Computed values

Compound & Space group & Case & Functional & Remark & Result & experiment \\
\hline
fluorite-type SiO$_2$ & Fm$\bar{3}$m, No. 225 & - & DFT-PBEsol & doubtful: it includes the strain energy of another functional's geometry & energy of formation -1.73 eV/atom & SiO2 (α quartz, P3121): formation enthalpy -911 kJ/mol (298.15 K) \\
Cr$_2$PAs & Pmn2$_1$, No. 31 & +2% strain applied along the [010] axis & DFT-PBE & - & lattice constant a 3.115 Å; lattice constant b 5.645 Å; lattice constant c 6.081 Å; density 6.519 g/cm³; mean distance to the nearest neighbour 2.346 Å; shortest distance from P to its first shell of neighbours 2.304 Å & - \\
GeSb$_2$Se$_2$Te$_2$ & Imm2, No. 44 & - & DFT-r2SCAN & - & energy of formation -0.07 eV/atom & - \\
beta-HgS & - & - & PBEsol+D3(BJ) & - & longitudinal speed of sound in a polycrystal 3.296 km/s; transverse speed of sound in a polycrystal 1.295 km/s; elastic Debye temperature 149.0 K & HgS (cinnabar, P3121): longitudinal speed of sound 2.4 km/s, transverse speed of sound 1.27 km/s; HgS (phase not stated): Debye temperature 152 K (calorimetric, extrapolated to 0 K) \\
Se & C2/m, No. 12 & - & PBE+D4+SOC & - & mean Fermi velocity 5.533 10⁵ m/s & - \\
MgZn$_5$O$_6$ & P$\bar{4}$m2, No. 115 & -1.5% strain applied along the [100] axis & DFT-PBE & - & energy relative to the unstrained cell 1.142 meV/atom; uniaxial stress, positive in tension -1.917 GPa & - \\
hexagonal InGaO3 & P63/mmc & - & DFT-PBE & - & volume 12.0 Å³/atom & volume 11.42 Å³/atom (diffraction) \\
Gd$_3$Au$_3$Sb$_4$ & I$\bar{4}$3d, No. 220 & - & PBE+U & - & volume 25.1 Å³/atom & - \\
Ca$_4$ZnO$_5$ & I4/mmm, No. 139 & uniaxial ε_[001] = +1.6%, ε$_⊥$ = 0 & DFT-PBE & - & energy relative to the unstrained cell 1.833 meV/atom; uniaxial stress, positive in tension 2.963 GPa & - \\
BaSrZr2O6 & Pmm2 & - & DFT-PBEsol & doubtful: the cell's symmetry or starting geometry may have kept it from a lower structure & lattice constant a 4.150 Å; lattice constant b 8.294 Å; lattice constant c 4.163 Å; density 5.833 g/cm³; mean distance to the nearest neighbour 2.211 Å & - \\
K5LiSe3 & P-62m & - & DFT-PBE & - & mean electron mass 0.30 m_e & - \\
Co7Ge2Si2 & P3m1 & - & PET-OMat-S (machine-learned potential) & - & energy of formation -0.20 eV/atom & - \\